DFT results

Crystal  Space group  Case  Theory  Remark  Result  observed
NaAlSi  P4/nmm  at 4 GPa  LDA  -  electronic density of states near the Fermi level (within about 0.2 eV) 0.161 states/eV per atom  -
GaAl<sub>2</sub>N<sub>2</sub>As  I-4m2  -  PBEsol  -  electronic density of states near the Fermi level (within about 0.2 eV) 0.153 states/eV per atom; polycrystalline shear modulus in the Voigt-Reuss-Hill approximation 56.06 GPa; modulus of elasticity (Hill average) 147.3 GPa; second-order elastic constant C<sub>11</sub> 194.7 GPa; second-order elastic constant C<sub>12</sub> 90.29 GPa; second-order elastic constant C<sub>13</sub> 110.9 GPa  -
hcp osmium  -  [0001], [1-100] shear strain component = +2.25%  PBE  -  electronic density of states near the Fermi level (within about 0.2 eV) 0.617 states/eV per atom; average Fermi velocity 7.697 10⁵ m/s; energy relative to the unstrained structure 5.703 meV atom⁻¹; shear stress 5.696 GPa  -
VTaCN  P-6m2  -  r2SCAN  -  electronic density of states near the Fermi level (within about 0.2 eV) 0.521 states/eV per atom; average Fermi velocity 4.619 10⁵ m/s  -
CaF2-type platinum dialuminide  -  (110) biaxial strain, ε = +0.8%  PBE  -  electronic density of states near the Fermi level (within about 0.2 eV) 0.400 states/eV per atom; average Fermi velocity 9.791 10⁵ m/s; energy relative to the unstrained structure 1.301 meV atom⁻¹; average in-plane stress (tensile positive) 1.396 GPa  -
VTa<sub>2</sub>C<sub>3</sub>  P-3m1  -  rev-vdW-DF2  -  electronic density of states near the Fermi level (within about 0.2 eV) 0.420 states/eV per atom  -
Mo<sub>2</sub>AlN  P6<sub>3</sub>/mmc  using the Ti<sub>2</sub>AlN cell parameters  PBEsol  -  electronic density of states near the Fermi level (within about 0.2 eV) 0.834 states/eV per atom  -
tin monoarsenide (SnAs)  I4mm  using the SnP cell parameters  PBE  -  electronic density of states near the Fermi level (within about 0.2 eV) 0.240 states/eV per atom; average Fermi velocity 14.39 10⁵ m/s; unscreened plasma energy averaged over polarisation directions 7.569 eV; bare in-plane plasma frequency ω<sub>p</sub>,ab 8.947 eV; Drude plasma energy ħω_p along the c axis 3.429 eV; bulk resistivity × MFP, directional mean 12.51 10⁻¹⁶ Ω m²  -
niobium tin carbide MAX phase  P6<sub>3</sub>/mmc  -  AM05  -  electronic density of states near the Fermi level (within about 0.2 eV) 0.442 states/eV per atom  -
RhNiAg<sub>2</sub>  P4/mmm  -  WC  -  electronic density of states near the Fermi level (within about 0.2 eV) 1.305 states/eV per atom; average Fermi velocity 2.790 10⁵ m/s; spin polarization ratio near the Fermi energy -50.37 %; maximum atom-resolved spin moment 0.570 μB  -
Ta<sub>2</sub>Ag  P-3m1  using the Mo<sub>2</sub>Ag cell parameters  r2SCAN  -  electronic density of states near the Fermi level (within about 0.2 eV) 0.891 states/eV per atom; average Fermi velocity 4.062 10⁵ m/s; unscreened plasma energy averaged over polarisation directions 6.469 eV; bare in-plane plasma frequency ω<sub>p</sub>,ab 5.204 eV; Drude plasma energy ħω_p along the c axis 8.449 eV; bulk resistivity × MFP, directional mean 7.292 10⁻¹⁶ Ω m²  -
zinc-blende SnGe  -  +3% equibiaxial strain in (001), other strain components zero  LDA  -  electronic density of states near the Fermi level (within about 0.2 eV) 0.093 states/eV per atom  -
RuAl<sub>2</sub>  P4/mmm  -  PBE  -  electronic density of states near the Fermi level (within about 0.2 eV) 0.365 states/eV per atom; average Fermi velocity 8.190 10⁵ m/s  -
Ti2AlN  P63/mmc  -2.4% biaxial strain in the (0001) plane  PBE  -  electronic density of states near the Fermi level (within about 0.2 eV) 0.440 states/eV per atom  -
alpha-Ti  P63/mmc  -  PBEsol  -  electronic density of states near the Fermi level (within about 0.2 eV) 1.054 states/eV per atom; polycrystalline shear modulus in the Voigt-Reuss-Hill approximation 44.98 GPa; modulus of elasticity (Hill average) 119.8 GPa; second-order elastic constant C<sub>11</sub> 179.9 GPa; second-order elastic constant C<sub>12</sub> 92.36 GPa; second-order elastic constant C<sub>13</sub> 82.79 GPa  shear modulus 45 GPa (298 K, annealed), Young's modulus 107 GPa (in tension), C11 162 GPa (hcp alpha, single crystal, ultrasonic), C12 92 GPa (hcp alpha, single crystal, ultrasonic), C13 69 GPa (α, hexagonal close-packed, single crystal, 298 K, adiabatic)
W2BSi  P-6m2  on the lattice of W2CSi  PBEsol  -  electronic density of states near the Fermi level (within about 0.2 eV) 0.676 states/eV per atom; average Fermi velocity 3.656 10⁵ m/s; unscreened plasma energy averaged over polarisation directions 5.056 eV; bare in-plane plasma frequency ω<sub>p</sub>,ab 4.457 eV; Drude plasma energy ħω_p along the c axis 6.080 eV; bulk resistivity × MFP, directional mean 8.491 10⁻¹⁶ Ω m²  -
elemental potassium (K)  Im-3m  -  PBEsol  -  electronic density of states near the Fermi level (within about 0.2 eV) 0.735 states/eV per atom; average Fermi velocity 8.368 10⁵ m/s; unscreened plasma energy averaged over polarisation directions 4.231 eV; bulk resistivity × MFP, directional mean 21.75 10⁻¹⁶ Ω m²  plasma energy 3.72 eV (bcc, optical)
breithauptite (nickel monoantimonide)  P6<sub>3</sub>/mmc  uniaxially strained by -1.5% along [0001]  WC  -  electronic density of states near the Fermi level (within about 0.2 eV) 0.529 states/eV per atom; average Fermi velocity 5.972 10⁵ m/s  -
NbRuN  P4/nmm  -  r2SCAN  -  electronic density of states near the Fermi level (within about 0.2 eV) 0.609 states/eV per atom; unscreened plasma energy averaged over polarisation directions 5.180 eV; bare in-plane plasma frequency ω<sub>p</sub>,ab 6.189 eV; Drude plasma energy ħω_p along the c axis 1.971 eV; bulk resistivity × MFP, directional mean 9.896 10⁻¹⁶ Ω m²; basal-plane ρλ 7.136 10⁻¹⁶ Ω m²  -
MgAl  Fd-3m  -  PBEsol  -  electronic density of states near the Fermi level (within about 0.2 eV) 0.422 states/eV per atom; average Fermi velocity 9.977 10⁵ m/s  -
CrB-type nickel monoboride  -  at 3 GPa  LDA (VWN)  -  electronic density of states near the Fermi level (within about 0.2 eV) 0.278 states/eV per atom; average Fermi velocity 4.839 10⁵ m/s  -
rock-salt titanium(III) nitride  -  uniaxially strained by +1% along [111]  PBEsol  -  electronic density of states near the Fermi level (within about 0.2 eV) 0.406 states/eV per atom; average Fermi velocity 7.246 10⁵ m/s; unscreened plasma energy averaged over polarisation directions 7.869 eV; bare in-plane plasma frequency ω<sub>p</sub>,ab 7.924 eV; Drude plasma energy ħω_p along the c axis 7.758 eV; bulk resistivity × MFP, directional mean 5.981 10⁻¹⁶ Ω m²  unstrained TiN (Fm-3m): plasma energy 7 eV
LaB<sub>2</sub>C<sub>2</sub>  P4/mbm  -  PBEsol  -  electronic density of states near the Fermi level (within about 0.2 eV) 0.197 states/eV per atom; polycrystalline shear modulus in the Voigt-Reuss-Hill approximation 121.7 GPa; modulus of elasticity (Hill average) 295.8 GPa; second-order elastic constant C<sub>11</sub> 438.1 GPa; second-order elastic constant C<sub>12</sub> 179.1 GPa; second-order elastic constant C<sub>13</sub> 57.99 GPa  -
zinc monoselenide (ZnSe)  P6<sub>3</sub>/mmc  -  LDA  doubtful  electronic density of states near the Fermi level (within about 0.2 eV) 0.113 states/eV per atom  -